With GGA-PBEsol, we obtain for Ba4Mg2PtAuSn4 in Imm2 a D(E) averaged from about 0.4 eV below to about 0.4 eV above E_F of 0.762 states/eV per atom, a shear modulus (VRH average) of 13.99 GPa, an E_Hill of 37.21 GPa, a Poisson's ratio ν_H in the Hill approximation of 0.330, an aggregate compressional wave velocity V_P of 2.938 km/s and a shear sound speed (polycrystalline) of 1.480 km/s.
With GGA-PBEsol, we obtain for MgZnSe2 in Pmn2_1 a formation energy per atom of -0.89 eV atom⁻¹.
With PET-MAD-S 1.6 (machine-learned potential), we obtain for InHCl2 in R-3m a V/N of 31.8 A^3/atom.
Calculations on Mg5HgO6 in P-6m2 with TASK yield a median optical transition energy of 8.082 eV.
Calculations on ZrAuGa2 in P4/mmm with SCAN yield a V/N of 17.1 A^3/atom.
With vdW-DF-cx, we obtain for Ba2Br5 in Ibam a D(E) averaged from about 0.4 eV below to about 0.4 eV above E_F of 0.220 states/eV per atom.
With r²SCAN, we obtain for orthorhombic LaTaO4 (ε_biax = -1.2% in the (010) plane) an a of 3.905 angstrom, a length of lattice vector b of 14.89 angstrom, a unit-cell parameter c of 5.581 angstrom, a theoretical density of 7.856 g/cm³, an average distance from each atom to its closest neighbor of 2.019 angstrom and a d_min(O–first shell) of 1.897 angstrom. As measured, LaTaO4 (Cmc21) has a = 3.931, b = 14.793, c = 5.618 Å (diffraction, on the paper's own axes).
With RS-DDH+SOC, we obtain for LaCS in C2/m a calculated band gap E_g of 2.80 eV.
With r²SCAN, we obtain for Cu2CdSiSeTe3 in Cm (-2% uniaxial deformation along [100]) a lowest q = 0 optical phonon frequency ν_opt (minus sign if imaginary) of 44.78 cm^-1.
With GGA-PBEsol, we obtain for LaPd2Au in P4/mmm a V/N of 18.8 A^3/atom.
With PET-OMat-S (machine-learned potential), we obtain for MAX-phase Zr2InN (+0.75% uniaxial deformation along [0001]) (remark: without LO-TO splitting) a top zone-centre optical mode of 500 cm^-1.
Calculations on Al2S3 in R-3 with r²SCAN yield a lowest q = 0 optical phonon frequency ν_opt (minus sign if imaginary) of 171.8 cm^-1 and a c-axis κ_lat at 300 K of 5.424 W/m·K.
With GGA-PBEsol, we obtain for CsZn4BiAs2 in P4/mmm (-1% uniaxial deformation along [001]) (remark: without LO-TO splitting) a top zone-centre optical mode of 206 cm^-1.
Calculations on MnFe2In in Fm-3m with GGA-PBEsol yield a formation energy per atom of 0.26 eV atom⁻¹.
Calculations on Zr5CN4 in P-6m2 with GGA-PBEsol (remark: without LO-TO splitting) yield a top zone-centre optical mode of 593 cm^-1.
With HSE06, we obtain for ZrNbSb in I4/mmm a lowest q = 0 optical phonon frequency ν_opt (minus sign if imaginary) of 92.10 cm^-1.
With r²SCAN, we obtain for TiV2C2 in R-3m a room-temperature resistivity of 17.6 μΩ·cm.
Calculations on CaMgCd2O4 in Cmmm with v2-sregTM yield a CBM effective mass of 0.20 m₀.
With HSE06, we obtain for wulfenite (PbMoO4) in I4_1/a a calculated minimum direct energy gap of 3.886 eV.
With HSE06, we obtain for Al4PAs3 in R3m (-1% biaxial strain in the (0001) plane) a calculated band gap E_g of 1.99 eV.
Calculations on Sc4Al3Ga in Cm with r²SCAN yield a theoretical density of 3.432 g/cm³, an average distance from each atom to its closest neighbor of 2.770 angstrom, an a of 6.880 angstrom, a length of lattice vector b of 8.526 angstrom, a unit-cell parameter c of 5.706 angstrom and a cell angle beta (conventional cell) of 107.1 deg.
With PET-OMat-S (machine-learned potential), we obtain for AlB2PAs2 in Imm2 (+2% uniaxial strain along [010], other dimensions held) a strain-induced change in total energy of 4.468 meV/atom and a uniaxial normal stress (compression negative) of 4.423 GPa.
Calculations on Rb2TeBr4I2 in I4/m with PET-OMat-S (machine-learned potential) yield a formation energy per atom of -1.11 eV atom⁻¹.
Calculations on Cd2LaS3 in P-3m1 with HSE06 yield a formation energy per atom of -1.13 eV atom⁻¹.